At the AM05 level, Cd2Ni2Pt2TiZr [P-4m2, No. 115] (1 + 1 superlattice) (remark: doubtful: it includes the strain energy of another functional's geometry) shows a ΔE_f of -0.5 eV/atom. According to PET-OMat-S (machine-learned potential), potassium thiogallate [C2, No. 5] has a ΔE_f of -1.0 eV/atom. At the DFT-HSE06 level, AlB2-type ZrB2 [P6/mmm] shows a ΔE_f of -1.1 eV/atom. Experiment gives it a formation enthalpy of -323 kJ/mol (298 K). At the DFT-PBEsol level, AgN2P [I-42d, No. 122] shows a V/N of 11 Å³/atom. At the DFT-r2SCAN level, CuGa2Hf2ZnZr2 [R3m, No. 160] (4 + 4 superlattice) shows a density of 9.367 g/cm^3, an average nearest-neighbour interatomic distance of 2.819 Å, a lattice parameter a of 4.659 Å, a c-axis length of 45.71 Å, an average nearest-neighbor distance around Zr (CN = 8) of 2.865 Å and an average nearest-neighbor distance around Hf (CN = 8) of 2.844 Å. At the DFT-PBEsol level, Al4GdIn2Y [P4/mmm, No. 123] (1 + 1 superlattice) shows a ΔE_f of -0.4 eV/atom. At the DFT-r2SCAN level, NiPtTa [C2/m, No. 12] (2 + 2 superlattice) shows a density of 16.30 g/cm^3, an average nearest-neighbour interatomic distance of 2.584 Å, a lattice parameter a of 4.695 Å, a b-axis length of 8.242 Å, a c-axis length of 9.155 Å and a ∠(a, c) of the conventional cell of 90.29 °. According to PET-MAD-S 1.6 (machine-learned potential), hexagonal vanadium diboride has a ΔE_f of -0.8 eV/atom. In experiments on it, the formation enthalpy is -203.7 kJ/mol, or -0.7037 eV/atom (298 K, phase equilibria).